SrCaSn (Pnma): theory against experiment

### Volume
| source | value | notes |
|---|---|---|
| vdW-DF-C09 | 33.73 Å³/atom | calculated |
| PET-OMAD-S (machine-learned potential) | 33.59 Å³/atom | calculated |
| r2SCAN+rVV10 | 34.49 Å³/atom | calculated |
| r2SCAN meta-GGA | 35 Å³/atom | calculated |
| DFT (PBEsol) | 33.79 Å³/atom | calculated |
| HSE06+D3 | 32.98 Å³/atom | calculated |
| CAM-B3LYP+SOC | 34.89 Å³/atom | calculated |
| HSE06 hybrid DFT | 35.25 Å³/atom | calculated |
| optB86b-vdW | 34.01 Å³/atom | calculated |
| PET-OMat-S (machine-learned potential) | 35.34 Å³/atom | calculated |
| MACE-MPA-0 (machine-learned potential) | 34.64 Å³/atom | calculated |
| DFT (PBE) | 35.36 Å³/atom | calculated |
| PET-MAD-S 1.6 (machine-learned potential) | 35.05 Å³/atom | calculated |
| DFT-LDA | 32.4 Å³/atom | calculated |
| measured | 35.12 Å³/atom | diffraction |